trigonal copper aluminium ditelluride (P3m1, No. 156) by SevenNet-0 (machine-learned potential) => Hill-averaged shear modulus GH 15.63 GPa, Hill Young's modulus EH 42.34 GPa, elastic stiffness coefficient c11 71.58 GPa, elastic stiffness coefficient c12 42.74 GPa, elastic stiffness coefficient c13 32.09 GPa, elastic stiffness coefficient c33 79.26 GPa
β-HgS (F-43m) by PBEsol (remark: doubtful) => Hill-averaged shear modulus GH 13.78 GPa, Hill Young's modulus EH 38.41 GPa, elastic stiffness coefficient c11 68.60 GPa, elastic stiffness coefficient c12 56.05 GPa, elastic stiffness coefficient c44 23.16 GPa, polycrystalline Poisson's ratio ν (Hill average) 0.394; vs measured: C11 81.3 GPa (β, 300 K), C12 62.2 GPa (β, 300 K), C44 26.4 GPa (cubic)
tetragonal Hf1 S4 Si4 Zr3 (I4mm, No. 107) by PBE (remark: doubtful) => Hill-averaged shear modulus GH 83.18 GPa, Hill Young's modulus EH 204.4 GPa, polycrystalline Poisson's ratio ν (Hill average) 0.229, longitudinal sound velocity vl (polycrystalline) 6.489 km/s, transverse acoustic velocity vT in polycrystalline form 3.847 km/s, Debye temperature from elastic constants 492.8 K
monoclinic ordered Sb2Se1.5Te1.5 (C2/m, No. 12) by PBEsol => Hill-averaged shear modulus GH 20.98 GPa, Hill Young's modulus EH 52.08 GPa
tetragonal Al4 Ga4 N1 P1 Sb6 (I-42m, No. 121) by PET-OMAD-S (machine-learned potential) => Hill-averaged shear modulus GH 29.02 GPa, Hill Young's modulus EH 74.68 GPa, highest zone-center phonon frequency of the computed cell 443.8 cm^-1, ΔE_mix vs. P-4m2 Ga2Al2PSb3 and P-4m2 Ga2Al2NSb3 -24.70 meV atom⁻¹, polycrystalline Poisson's ratio ν (Hill average) 0.287, Vickers hardness (empirical model) 4.382 GPa
orthorhombic Pb3 S2 Se1 (Imm2, No. 44) by PET-OMAD-S (machine-learned potential) (remark: doubtful) => Hill-averaged shear modulus GH 23.83 GPa, Hill Young's modulus EH 61.89 GPa, polycrystalline Poisson's ratio ν (Hill average) 0.299, longitudinal sound velocity vl (polycrystalline) 3.232 km/s, transverse acoustic velocity vT in polycrystalline form 1.732 km/s, Debye temperature from elastic constants 192.8 K
MgO (Fm-3m) by PBE+D3 => Hill-averaged shear modulus GH 128.3 GPa, Hill Young's modulus EH 300.5 GPa, elastic stiffness coefficient c11 287.2 GPa, elastic stiffness coefficient c12 84.43 GPa, elastic stiffness coefficient c44 150.3 GPa, polycrystalline Poisson's ratio ν (Hill average) 0.171; vs measured: shear modulus 130 GPa (periclase, 298 K), Young's modulus 332 GPa (298 K, Irtran 5), C11 297 GPa (rocksalt, quoted experiment), C12 95.4 GPa (rocksalt, single crystal, Brillouin scattering), C44 148 GPa (single crystal, 298 K, adiabatic), Poisson's ratio 0.18 (298 K)
SnGeO4 (P21/c) by MACE-MPA-0 (machine-learned potential) => Hill-averaged shear modulus GH 109.0 GPa, Hill Young's modulus EH 280.7 GPa, polycrystalline Poisson's ratio ν (Hill average) 0.287, longitudinal sound velocity vl (polycrystalline) 7.253 km/s, transverse acoustic velocity vT in polycrystalline form 3.964 km/s, Debye temperature from elastic constants 607.2 K
Li2TaNbO6 (R3) by MACE-MPA-0 (machine-learned potential) => Hill-averaged shear modulus GH 68.49 GPa, Hill Young's modulus EH 169.2 GPa, ΔE_mix vs. R3c LiTaO3 and R3c LiNbO3 -5.427 meV atom⁻¹, polycrystalline Poisson's ratio ν (Hill average) 0.235, longitudinal sound velocity vl (polycrystalline) 5.836 km/s, transverse acoustic velocity vT in polycrystalline form 3.435 km/s
InGa2Al3As3P3 (P1) by PET-OMAD-S (machine-learned potential) => Hill-averaged shear modulus GH 36.20 GPa, Hill Young's modulus EH 92.71 GPa, highest zone-center phonon frequency of the computed cell 422.8 cm^-1, ΔE_mix vs. P1 InGa2Al3As6 and P1 InGa2Al3P6 5.129 meV atom⁻¹, polycrystalline Poisson's ratio ν (Hill average) 0.280, Vickers hardness (empirical model) 5.466 GPa
monoclinic Bi1 S1 Sb1 Te2 (Pm, No. 6) by PBEsol => Hill-averaged shear modulus GH 17.60 GPa, Hill Young's modulus EH 43.63 GPa, polycrystalline Poisson's ratio ν (Hill average) 0.239, longitudinal sound velocity vl (polycrystalline) 2.764 km/s, transverse acoustic velocity vT in polycrystalline form 1.619 km/s
orthorhombic Hf3 N1 Sc1 (Cmcm, No. 63) by PET-OMat-S (machine-learned potential) => Hill-averaged shear modulus GH 64.98 GPa, Hill Young's modulus EH 163.0 GPa, highest zone-center phonon frequency of the computed cell 571.5 cm^-1, polycrystalline Poisson's ratio ν (Hill average) 0.254, longitudinal sound velocity vl (polycrystalline) 4.301 km/s, transverse acoustic velocity vT in polycrystalline form 2.470 km/s
monoclinic Hf2 N5 Nb1 Zr2 (C2/m, No. 12) by SevenNet-0 (machine-learned potential) => Hill-averaged shear modulus GH 95.25 GPa, Hill Young's modulus EH 257.5 GPa, highest zone-center phonon frequency of the computed cell 523.9 cm^-1, polycrystalline Poisson's ratio ν (Hill average) 0.352, longitudinal sound velocity vl (polycrystalline) 6.506 km/s, transverse acoustic velocity vT in polycrystalline form 3.110 km/s
orthorhombic ordered Mg0.75Zn0.25F2 (Immm, No. 71) by PBEsol => Hill-averaged shear modulus GH 46.61 GPa, Hill Young's modulus EH 121.6 GPa, highest zone-center phonon frequency of the computed cell 513.2 cm^-1, ΔE_mix vs. P42/mnm MgF2 and P42/mnm ZnF2 1.327 meV atom⁻¹, polycrystalline Poisson's ratio ν (Hill average) 0.305, longitudinal sound velocity vl (polycrystalline) 6.770 km/s
triclinic Al3 Ga5 S4 Se2 Te2 (P1, No. 1) by SevenNet-l3i5 (machine-learned potential) => Hill-averaged shear modulus GH 12.32 GPa, Hill Young's modulus EH 32.18 GPa, highest zone-center phonon frequency of the computed cell 387.4 cm^-1, ΔE_mix vs. Pm Al4TeSeS2 and Pm Ga4TeSeS2 -24.65 meV atom⁻¹, polycrystalline Poisson's ratio ν (Hill average) 0.306, longitudinal sound velocity vl (polycrystalline) 3.442 km/s
rhombohedral ordered PdTe1.25S0.75 (R3, No. 146) by MACE-MPA-0 (machine-learned potential) => Hill-averaged shear modulus GH 11.42 GPa, Hill Young's modulus EH 32.03 GPa, highest zone-center phonon frequency of the computed cell 191.1 cm^-1